Simulation summary

Within PBE+U, MnSr3Sb2O9 (P6_3/mmc, No. 194) is found to have an E_f of -2.52 eV atom⁻¹. VSi5C6 (P3m1) (no spin) was studied in DFT-PBE, where its calculated E_g equals 0.00 eV. YGaN2 (P3m1, No. 156) was studied in PET-MAD-S 1.6+D3(BJ) (machine-learned potential), where its E_f equals -1.07 eV atom⁻¹. TaCrTe4 (P2/m, No. 10) (nonmagnetic calculation) was studied in vdW-DF-cx, where its near-Fermi-level density of states (DOS, window half-width ≈ 0.4 eV) equals 0.817 states/eV per atom. Ni2Pt3MnCr2 (Cmmm, No. 65) was studied in PET-OMat-S (machine-learned potential) (remark: not the ground state), where its bulk modulus B equals 153 GPa. Within DFT-PBEsol, LiW2O4 (Fd-3m) is found to have a calculated E_g of 0.00 eV. Within DFT (LDA), SnAuInLi (F-43m, No. 216) is found to have a volume of 19.3 Å³ per atom. HgTe (mercury(II) telluride) (I-4m2, No. 119) was studied in DFT-PBEsol (remark: doubtful), where its c44 equals 19.04 GPa, its polycrystalline Poisson's ratio ν (Hill average) equals 0.362, its polycrystalline longitudinal elastic wave velocity v_l equals 2.741 km/s, its aggregate shear-wave velocity V_S equals 1.276 km/s and its θ_D from the mean sound velocity equals 131.3 K. When HgTe (F-43m) is measured, the Poisson's ratio is 0.344 (isotropic average of measured elastic constants) and the longitudinal speed of sound is 2.76 km/s (298 K). When HgTe (sphalerite, F-43m) is measured, the Debye temperature is 144 K (0 K). B1 yttrium(III) nitride ((001)-plane biaxial strain: +1.6%, cell clamped out of plane) was studied in DFT-r2SCAN, where its calculated E_g equals 0.57 eV. Experimentally, unstrained YN (Fm-3m) has a band gap of 1.5 eV. tetragonal tungsten silicide (I4/mmm, No. 139) (-2% uniaxial deformation along [001]) was studied in DFT-r2SCAN, where its near-Fermi-level density of states (DOS, window half-width ≈ 0.2 eV) equals 0.067 states/eV per atom. Within PET-OMat-S (machine-learned potential), Ga3In2As5 (R3m, No. 160) ((0001)-plane biaxial strain: -1%) is found to have an energy relative to the unstrained structure of 1.968 meV atom⁻¹ and a mean biaxial stress (tension positive) of -1.222 GPa. Within MACE-MPA-0 (machine-learned potential), PtRu5 (Pmmn, No. 59) ((001)-plane biaxial strain: +1.5%) is found to have an energy relative to the unstrained structure of 12.79 meV atom⁻¹ and a mean biaxial stress (tension positive) of 9.397 GPa. Within r2SCAN+D3(BJ), Al2NP (Amm2, No. 38) is found to have a near-Fermi-level density of states (DOS, window half-width ≈ 0.4 eV) of 0.025 states/eV per atom. Within revPBE, InBPAs (R3m, No. 160) is found to have a lowest zone-center optical phonon frequency (negative if imaginary) of 72.54 cm⁻¹. Within PET-OMat-S (machine-learned potential), B2 cobalt monoaluminide (with the lattice vectors of CoFe) is found to have a Voigt–Reuss–Hill shear modulus of 105.3 GPa, an E_VRH of 265.4 GPa, a c11 of 271.6 GPa, a c12 of 140.2 GPa and a c44 of 144.6 GPa. As measured, unstrained CoAl (B2, Pm-3m) has a Young's modulus of 294 GPa. SnInTa2S4 (P-6m2, No. 187) (+1.5% uniaxial deformation along [0001]) was studied in DFT (LDA), where its near-Fermi-level density of states (DOS, window half-width ≈ 0.4 eV) equals 0.354 states/eV per atom.